DFT results

Crystal & Space group & Case & Functional & Atomic volume [Å³/atom] & measured \\
\hline
In$_5$GaAs$_2$P$_4$ & P1 & -2% uniaxial strain along [010] & PBEsol & 25.0 & - \\
Ti2IrPdSi4 & Pm & +1.5% biaxial strain in the (001) plane & MACE-MPA-0 (machine-learned potential) & 14.3 & - \\
Sr$_2$PbMoO$_6$ & Fm$\bar{3}$m & at 4.5 GPa & PBE & 15.5 & - \\
Ag$_7$CuNi$_4$Sn$_4$ & Pm & -1% biaxial strain in the (010) plane & PBE & 16.7 & - \\
ScBi$_2$FeO$_6$ & R3 & +1.2% biaxial strain in the (0001) plane & PET-OMat-S (machine-learned potential) & 13.7 & - \\
ZnHgSSe & R3m & -1% uniaxial strain along [11-20] & PBEsol & 23.8 & - \\
Sr$_2$CuWO$_6$ & Fm$\bar{3}$m & - & r2SCAN & 12.5 & Sr2CuWO6 (I4/m): volume 12.32 Å³/atom (diffraction) \\
ordered Ti$_{0.5}$Zr$_{0.5}$O$_2$ & I$\bar{4}$m2 & - & r2SCAN & 12.9 & - \\